{"compound": "Al₂Co₂RhRuTa₂", "space_group": "P4̄m2, tetragonal", "method": "PET-OMat-S (machine-learned potential)", "cell volume per atom [A^3/atom]": 14.2}
{"compound": "GeSi4C4Sn", "space_group": "Cm", "system": "Al substituting for Ge, 1 in 5", "method": "r2SCAN meta-GGA", "a [Å]": 5.579, "b-axis length [Å]": 17.87, "c [Å]": 3.104, "⟨d⟩ from the doped site to its 4 NNs [Å]": 2.547, "change in average atomic volume [%]": 0.154}
{"compound": "V2WFe", "space_group": "Fm-3m", "system": "(110) surface, 4.2 Å film", "method": "DFT-LDA", "calculated band gap [eV]": 0.00}
{"compound": "Ge4Si", "space_group": "C2/m", "system": "Ga substituting for Si, 16.7% Ga", "experiment": "undoped Ge0.8Si0.2 (diamond, random alloy, Fd-3m): band gap 0.85 eV (300 K)", "method": "r2SCAN meta-GGA", "calculated largest Eg near the Fermi energy [eV]": 0.532, "calculated E_LUMO − E_HOMO [eV]": 0.000}
{"compound": "NbTi₄CN₄", "space_group": "R3m, rhombohedral", "system": "neutral V_N center (site 4 of 4), 40-atom supercell, referenced to the pure elements", "method": "r2SCAN meta-GGA", "formation energy E_f [eV]": 2.29}
{"compound": "WCaO₄", "space_group": "C2/c, monoclinic", "system": "vanadium atom occupying a tungsten lattice site, 1-in-4 replacement", "method": "PBEsol+U", "net spin magnetization integrated over the cell [μB]": 0.999, "largest on-site spin moment [μB]": 0.169}
{"compound": "(112̄0) Al₃InSb₄ surface", "space_group": "R3m, rhombohedral", "system": "film thickness 8.8 Å", "method": "r2SCAN meta-GGA", "E_vac − E_VBM [eV]": 5.04}
{"compound": "Al₃Ti₂Hf₂", "space_group": "Cmmm, orthorhombic", "system": "neutral Al_Ti center, 28-atom supercell, referenced to the pure elements", "method": "r²SCAN+SOC", "remark": "doubtful: it includes the strain energy of another functional's geometry", "formation energy E_f [eV]": 0.71}
{"compound": "c-In₂O₃", "experiment": "optical gap 3.75 eV (cubic bixbyite)", "method": "DFT-LDA", "calculated largest Eg near the Fermi energy [eV]": 1.034, "calculated E_LUMO − E_HOMO [eV]": 1.034}
{"compound": "K₂RbI₃", "space_group": "Immm, orthorhombic", "method": "r2SCAN meta-GGA", "a [Å]": 5.082, "b-axis length [Å]": 7.212, "c [Å]": 15.28}
{"compound": "Ge3BiGaTe6", "space_group": "Cm", "method": "DFT-LDA", "remark": "doubtful: the average over energy may be far from the value at the Fermi level itself, and can even change the other way", "density of states N(E) averaged over approximately EF ± 0.4 eV [states/eV per atom]": 0.362}
{"compound": "(112̄0) SnPb₄SSe₄ surface", "space_group": "R3m, rhombohedral", "system": "film thickness 4.3 Å", "method": "r2SCAN meta-GGA", "E_vac − E_VBM [eV]": 4.80}
{"compound": "Bi₂NiF₈", "system": "two-dimensional (2D) nanosheet", "method": "HSE06 hybrid DFT", "electron affinity [eV]": 3.94}
{"compound": "NiUBa₂O₆", "space_group": "Fm3̄m, cubic", "system": "N_O center, 1-in-18 replacement", "method": "PBEsol+U", "calculated E_LUMO − E_HOMO [eV]": 0.053}
{"compound": "Ba3Tm2O5Cl2", "space_group": "I4/mmm", "system": "neutral Ba vacancy (12-fold site), 24-atom cell", "method": "r2SCAN meta-GGA", "net spin magnetization integrated over the cell [μB]": 10, "largest on-site spin moment [μB]": 2.097}
{"compound": "famatinite Cu3SbS4", "space_group": "I-42m", "system": "Hf substituting for Sb, 1 in 4", "method": "GGA-PBEsol", "density of states N(E) averaged over approximately EF ± 0.4 eV [states/eV per atom]": 0.386}
{"compound": "Mn₃Ge", "space_group": "I4/mmm, tetragonal", "system": "neutral V_Mn center (site 2 of 2), calculated in a cell of 32 atoms", "method": "GGA-PBEsol", "average outward breathing displacement of the defect's nearest neighbours [Å]": -0.031, "largest displacement of a host atom [Å]": 0.085}
{"compound": "Cu₄NiPtCo₂", "space_group": "P3m1, trigonal", "method": "EAM (force field)", "cell volume per atom [A^3/atom]": 11.8}
{"compound": "(001) SrP₂ surface", "space_group": "P2₁/c, monoclinic", "system": "film thickness 8.9 Å", "experiment": "bulk SrP2 (P21/c): band gap 1.3 eV (UV-vis spectroscopy)", "method": "sX-LDA", "remark": "doubtful: the cells may differ in a second way, such as a distortion that only some of them made, so their differences needn't come from the stated change", "calculated band gap [eV]": 0.57}
{"compound": "Co₃Fe", "space_group": "R3̄m, rhombohedral", "system": "neutral V_Fe center, 36-atom supercell, Fe-rich conditions", "method": "PET-OMat-S (machine-learned potential)", "formation energy E_f [eV]": 1.59}
{"compound": "Co₂Y₃", "system": "slab cut parallel to the (0001) plane, with a thickness of about 12 Å", "method": "HSEsol", "calculated band gap [eV]": 0.00}
{"compound": "(110) Al₃Co₂Nb surface", "space_group": "P4/mmm, tetragonal", "system": "film thickness 8.0 Å", "method": "GGA-PBEsol", "calculated band gap [eV]": 0.00}
{"compound": "(100) AgNa₂Cl₃ surface", "space_group": "I4/mmm, tetragonal", "system": "film thickness 7.8 Å", "method": "LAK", "E_vac − E_VBM [eV]": 5.56}
{"compound": "(100) TaGeSb surface", "space_group": "P4/nmm, tetragonal", "system": "film thickness 9.3 Å", "method": "r²SCAN+SOC", "calculated band gap [eV]": 0.00}